Task: estimate the r2SCAN result for Hf2WIn (space group P4/mmm, tetragonal).
Answer: (ρλ)_ab 15.32 10⁻¹⁶ Ω m² and ρ0λ along c 19.34 10⁻¹⁶ Ω m²

Q: What does r2SCAN give for ordered Cd0.25Zn0.75S0.5Se0.5 (space group Cmm2, orthorhombic)?
A: The εs is 9.3.

Task: estimate the optPBE-vdW result for Ra3BaO4 (space group Cmmm).
Answer: ΘD (elastic) 238.3 K

Q: What does r2SCAN give for BeCdGeS4 (space group I-4, tetragonal)?
A: The electron effective mass m* is 0.25 m_e.

Task: estimate the r2SCAN+rVV10 result for Ga2AlNP2 (space group I-4m2, tetragonal) (+3% uniaxial strain along [001]).
Answer: mean atomic volume 17.1 A^3/atom

Q: What does HSE06 give for CdThF6 (space group Fm-3m, cubic) (on the lattice of CaThF6)?
A: The calculated minimum direct band gap is 8.173 eV.

Task: estimate the DD-PBE0 result for NaAlAsH (space group P63mc) (+2% uniaxial strain along [11-20], other dimensions held).
Answer: calculated minimum direct band gap 3.316 eV

Q: What does HSE06 give for Sc2SnS4 (space group C2/m, monoclinic)?
A: The electron effective mass m* is 0.39 m_e.

Q: What does PBEsol give for RbNbS3 (space group Amm2, orthorhombic) (on the lattice of KNbS3)?
A: The average nearest-neighbor distance is 2.486 angstrom and the average distance from the Rb site to its 11 nearest neighbors is 3.400 angstrom.

Task: estimate the PBEsol result for Ba2LaRuO6 (space group R-3, rhombohedral) (remark: not the ground state; without LO-TO splitting).
Answer: highest-frequency Γ mode without LO–TO splitting 730 cm-1

Q: What does PBEsol give for Mn2CoIn (space group F-43m, cubic) (-1% biaxial strain in the (111) plane) (remark: not the ground state; without LO-TO splitting)?
A: The highest-frequency Γ mode without LO–TO splitting is 264 cm-1.

Task: estimate the DSH result for Mg3BN3 (space group P6_3/m, hexagonal) (at 3 GPa).
Answer: calculated minimum direct band gap 4.379 eV

Q: What does r2SCAN give for stannite Ag2CdSnS4?
A: The Γ-point frequency of the computational cell's topmost phonon branch is 335.8 cm-1.

Task: estimate the PBEsol result for Mo2Co3Ag (space group P-6m2, hexagonal).
Answer: ΔHf 0.25 eV per atom

Task: estimate the PET-OMat-S (machine-learned potential) result for Ru2Rh2Co (space group Immm).
Answer: mean atomic volume 13.3 A^3/atom

Task: estimate the HSE06 result for cubic Cu3N (+1.6% biaxial strain in the (110) plane).
Answer: mean atomic volume 14.1 A^3/atom
As measured, unstrained Cu3N (Pm-3m) has a volume of 13.87 Å³/atom (diffraction).